Computed values

DFT-PBEsol gives monoclinic In$_{5}$N$_{2}$AsSb$_{2}$ (space group Cm) an atomic volume of 24.2 A^3/atom. DFT (LDA) gives rhombohedral ordered Ba$_{0.25}$Ca$_{0.75}$Si$_{2}$ (space group R32) an atomic volume of 21.5 A^3/atom. r2SCAN+D3(BJ)-ATM gives trigonal ordered AlP$_{0.25}$As$_{0.25}$Sb$_{0.5}$ (space group P3m1) an atomic volume of 25.1 A^3/atom. DFT (r2SCAN) predicts that rhombohedral ordered Hg$_{0.4}$Zn$_{0.6}$Se$_{0.8}$Te$_{0.2}$ (space group R3m) (at 4 GPa) has an atomic volume of 24.9 A^3/atom. EAM (force field) predicts that rhombohedral Cu$_{3}$Ag$_{2}$ (space group R$\bar{3}$m) has an atomic volume of 15.3 A^3/atom. DFT-PBEsol gives tetragonal AlGa$_{2}$As$_{3}$ (space group I$\bar{4}$m2) (-1% biaxial strain in the (001) plane) an atomic volume of 22.5 A^3/atom. DFT (r2SCAN) predicts that orthorhombic In$_{3}$Pd$_{3}$Pt$_{3}$Sc$_{2}$Zr (space group Imm2) (-1% biaxial strain in the (100) plane) has an atomic volume of 17.4 A^3/atom. HSEsol predicts that MnNi2SnN (space group P4/mmm) has an atomic volume of 11.9 A^3/atom. DFT-PBEsol predicts that trigonal TiAgKF$_{6}$ (space group P312) has an atomic volume of 17.4 A^3/atom. HSEsol gives tetragonal MgCuAgSiTe$_{4}$ (space group I$\bar{4}$) an atomic volume of 28.6 A^3/atom. SevenNet-0 (machine-learned potential) gives tetragonal IrO$_{2}$ (space group P4$_{2}$/mnm) (-1% uniaxial strain along [100]) an atomic volume of 11.0 A^3/atom. Experiment gives unstrained IrO2 (P42/mnm) a volume of 10.68 Å³/atom (diffraction). DFT (r2SCAN) predicts that monoclinic CdAg$_{2}$GeSe$_{3}$Te (space group Cm) (-0.8% biaxial strain in the (010) plane) has an atomic volume of 27.6 A^3/atom. DFT (r2SCAN) gives zinc-blende BP (space group F$\bar{4}$3m) an atomic volume of 11.6 A^3/atom. In experiments on BP (F-43m), the volume is 11.68 Å³/atom (diffraction). r2SCAN+rVV10 predicts that trigonal TiSn$_{2}$S$_{3}$Se$_{3}$ (space group P3m1) (at 0.5 GPa) has an atomic volume of 23.1 A^3/atom. vdW-DF-cx gives tetragonal ordered Sn$_{0.5}$Ge$_{0.25}$Si$_{0.25}$ (space group I$\bar{4}$2d) an atomic volume of 28.2 A^3/atom. DFT (LDA) predicts that SbSe5 (space group P2/m) has an atomic volume of 23.4 A^3/atom.